First-principles data

1. corundum-type V2O3 (R-3c): r2SCAN+D4 enthalpy of formation -2.70 eV/atom; vs experiment: formation enthalpy = -296 kcal/mol (298 K)
2. calcite-type ZnCO$_3$: HSEsol calculated smallest valence-to-conduction band separation at the same k-point 6.84 eV
3. tetragonal PtS (P4$_2$/mmc): r2SCAN+rVV10 enthalpy of formation -0.52 eV/atom; vs experiment: formation enthalpy = -0.425 eV/atom (tetragonal)
4. KCl: vdW-DF2 calculated VBM–CBM gap 4.78 eV; vs experiment: band gap = 8.4 eV (direct)
5. CoPS3 (C2/m): rVV10 enthalpy of formation -0.25 eV/atom
6. Cr (Im-3m): HSE06+D3 C$_{33}$ 285 GPa, C$_{44}$ 121 GPa, C$_{66}$ 121 GPa; vs experiment: C44 = 99 GPa (bcc, 298 K)
7. orthorhombic CaSnO$_3$ (Pnma): r2SCAN+rVV10 cell length a 5.671 angstrom, unit-cell parameter b 7.871 angstrom, c-axis lattice parameter 5.498 angstrom; vs experiment: a = 3.93 Å (perovskite, cubic perovskite cell, on the paper's own axes)
8. high-temperature GeS$_2$, geometry optimized at the r²SCAN+rVV10 level: B3LYP (remark: it relaxed far from the starting structure) calculated smallest valence-to-conduction band separation at the same k-point 3.79 eV
9. rocksalt NiO: revPBE maximum Gamma-point phonon wavenumber with the LO-TO correction 418 cm⁻¹, ν$_{LO}$(Γ) 418 cm⁻¹; vs experiment: zone-centre LO phonon = 580 cm⁻¹
10. CeSi (Pnma): PET-OMat (a learned potential that was trained on PBE), at its own relaxed structure and not DFT's enthalpy of formation -0.66 eV/atom
11. GdRu2 (P63/mmc): DFT (PBE) total magnetic moment per atom 2.26 μ_B/atom; vs experiment: saturation moment per atom = 2.1 μB (MgZn2 type, 0 K)
12. scheelite LiGdF$_4$: r2SCANh isotropic shear modulus 32.5 GPa, Young's modulus of a randomly oriented polycrystal 86.4 GPa, isotropic transverse contraction ratio 0.331, C$_{11}$ 118 GPa, C$_{12}$ 57.6 GPa, C$_{13}$ 65.2 GPa
13. tetragonal ZrGeO$_4$ (I4$_1$/a): vdW-DF2 calculated VBM–CBM gap 3.41 eV
14. monoclinic CdP$_4$ (P2$_1$/c): PBE0 enthalpy of formation -0.13 eV/atom
15. monoclinic AlBr$_3$ (P2$_1$/c): optB86b-vdW volume per atom 32.2 Å^3/atom; vs experiment: volume = 34.16 Å³/atom (293 K, diffraction)
16. cubic BAs: DFT-LDA TO(Γ) frequency 701 cm⁻¹; vs experiment: zone-centre TO phonon = 704 cm⁻¹ (zincblende, 11B-dominated mode in natural-isotope BAs, no LO-TO splitting observed, Raman spectroscopy)
17. half-Heusler YNiSb: DFT-LDA cell length a 6.211 angstrom; vs experiment: a = 6.312 Å (diffraction)
18. cubic Laves phase ZrZn$_2$: vdW-DF3-opt2 total magnetic moment per atom 0.27 μ_B/atom; vs experiment: saturation moment per atom = 0.04 μB (magnetization measurement)
19. AgAuTe4 (P2/c): r2SCAN+D4 (remark: without LO-TO splitting) highest optical phonon frequency at Γ 172 cm⁻¹; vs experiment: highest zone-centre phonon = 158 cm⁻¹ (300 K, polarized Raman)
20. CaMn2O4 (Pbcm): B3LYP cell length a 3.221 angstrom, unit-cell parameter b 10.111 angstrom, c-axis lattice parameter 9.717 angstrom; vs experiment: a = 3.149, b = 9.98, c = 9.66 Å (280 K, diffraction, on the paper's own axes)
21. pyrite-type OsS2 (Pa-3): OFR2 volume per atom 14.9 Å^3/atom; vs experiment: volume = 14.79 Å³/atom (diffraction)
22. α-CdSO4: vdW-DF-cx calculated VBM–CBM gap 3.28 eV
23. tetragonal LiAlO$_2$ (P4$_1$2$_1$2): HSE06+D3 enthalpy of formation -2.89 eV/atom; vs experiment: formation enthalpy = -1188.7 kJ/mol (γ, 298.15 K, solution calorimetry)
24. zinc-blende InAs (F-43m): rev-vdW-DF2 cell length a 6.144 angstrom; vs experiment: a = 6.058 Å (zincblende, ambient conditions)